formula; symmetry; system; functional; remark; result; experimental value
CaGe2O5; P-1; at 3 GPa; HSE06; doubtful: two programs disagree under PBEsol; shortest Ge nearest-neighbour distance 1.738 Å; -
trigonal Hg2ZnS3; P-3m1; -; PBEsol; -; mean density of states in a window of roughly ±0.2 eV centred on EF 0.391 states/eV per atom; -
triclinic RbLiH2Br2Cl2; P1; -; r2SCAN; -; volume 25 Å^3/atom; -
VPd5Te; P4/mmm; +1.5% uniaxial strain along [001], other dimensions held; r2SCAN; -; net magnetization 0.0 μB/atom; -
rhombohedral W8SiC3; R-3m; -; PBEsol; doubtful: two programs disagree under PBEsol; "refractive index at a wavelength of 589 nm 2.926; absorption index k at 589 nm 2.913; absorption index k at 193 nm 2.453"; -
tetragonal Cs2NbO3F; I4mm; at the lattice parameters of Rb2NbO3F; HSE06; -; "average nearest-neighbor distance 2.207 Å; average of the 9 shortest interatomic distances from the Cs site 2.975 Å"; -
hexagonal HfPtGe; P63mc; -; WC; doubtful: it includes the strain energy of another functional's geometry; total energy with respect to the Pnma structure 38.71 meV per atom; -
orthorhombic iron disulfide (FeS2); Pnnm; at the lattice parameters of FeSe2; PBEsol; without LO-TO splitting; maximum zone-center phonon frequency (no LO-TO splitting) 357 cm⁻¹; unstrained FeS2 (pyrite, cubic, Pa-3): highest zone-centre phonon 430 cm⁻¹ (single crystal, 300 K, micro-Raman)
orthorhombic Ni2AgCu4; Imm2; -; PET-OMat-S (machine-learned potential); -; lowest zone-center optical phonon frequency (negative if imaginary) 71.39 cm⁻¹; -
orthorhombic CsKMgPb; Ama2; -; PBEsol; -; bulk modulus 12 GPa; -
V5Mn4Cu; P4/mmm; at 6 GPa; PBEsol; -; volume 11 Å^3/atom; -
tetragonal CdSc2Ni; P4/mmm; -; BEEF-vdW; -; formation energy -0.4 eV atom⁻¹; -
orthorhombic ScY2Ga2N5; Imm2; -; r2SCAN; -; volume 15 Å^3/atom; -
tetragonal SrZn3Ga; I4mm; -; MACE-MPA-0 (machine-learned potential); -; volume 21 Å^3/atom; -
monoclinic W3Ta2MoAl2; Pm; -; optPBE-vdW; -; formation energy -0.1 eV atom⁻¹; -
tetragonal SrPdPb3; I4mm; -; PET-OMat-S (machine-learned potential); -; "polycrystalline shear modulus in the Voigt-Reuss-Hill approximation 6.24 GPa; VRH Young's modulus 17.86 GPa; elastic constant C11 55.44 GPa; elastic constant C12 35.78 GPa; elastic constant C13 37.09 GPa; elastic constant C33 56.66 GPa"; -
Co2PdGeSi2; P4/mmm; -; optB86b-vdW; -; calculated electronic band gap 0.0 eV; -
C5H5ClIN; P21/m; -0.75% uniaxial strain along [001]; r²SCAN+D4; doubtful; CBM effective mass 2.83 mₑ; -
tetragonal Co2NiGa3; P4/mmm; (001)-plane biaxial strain: -0.5%; OFR2; -; "mean density of states in a window of roughly ±0.2 eV centred on EF 0.456 states/eV per atom; strain energy per atom -0.090 meV per atom; average in-plane stress (σxx + σyy)/2 (tensile > 0) -0.260 GPa"; -
tetragonal VAu6Ni; P4/mmm; -; r2SCAN; -; "mean density of states in a window of roughly ±0.4 eV centred on EF 0.869 states/eV per atom; maximum local spin moment 2.618 Bohr magnetons"; -
trigonal Sr3NbFe2S9; P-3m1; -; PBEsol; -; lowest zone-center optical phonon frequency (negative if imaginary) -97.96 cm⁻¹; -
WCl6; R-3; at 6 GPa; vdW-DF-C09; -; volume 20 Å^3/atom; WCl6 (R-3) at ambient pressure: volume 25.50 Å³/atom (diffraction)
K2NiF4-type dicalcium silicate; I4/mmm; -; LDA; -; volume 10 Å^3/atom; Ca2SiO4 (P21/c): volume 12.32 Å³/atom (diffraction)
Mn7Co; R-3m; -; SevenNet-0 (machine-learned potential); without LO-TO splitting; maximum zone-center phonon frequency (no LO-TO splitting) 223 cm⁻¹; -
tetragonal LiAgIn2Se4; I-4; -; LDA; doubtful: it includes the strain energy of another functional's geometry; formation energy -0.6 eV atom⁻¹; -
orthorhombic SnIn2GeP4; Fmm2; (001)-plane biaxial strain: +1.5%; PBEsol; -; "mean density of states in a window of roughly ±0.2 eV centred on EF 0.118 states/eV per atom; strain energy per atom 2.710 meV per atom; average in-plane stress (σxx + σyy)/2 (tensile > 0) 1.220 GPa"; -
hexagonal CaGa2Bi2; P63/mmc; -; MACE-MPA-0 (machine-learned potential); without LO-TO splitting; maximum zone-center phonon frequency (no LO-TO splitting) 200 cm⁻¹; -
half-Heusler ThRhSb; -; -; r2SCAN; -; bulk modulus 120 GPa; -
cubic ZrIrCuAl; F-43m; -; r2SCAN; -; mean density of states in a window of roughly ±0.4 eV centred on EF 0.585 states/eV per atom; -
tetragonal LiIn2AsS2; I-4m2; -; B3LYP; -; calculated minimum direct energy gap 1.870 eV; -
ScAg5As; P4/mmm; -; MACE-MPA-0 (machine-learned potential); -; lowest zone-center optical phonon frequency (negative if imaginary) 67.19 cm⁻¹; -
Mo6RhPd; Pm-3; -; LDA; -; mean density of states in a window of roughly ±0.2 eV centred on EF 1.190 states/eV per atom; -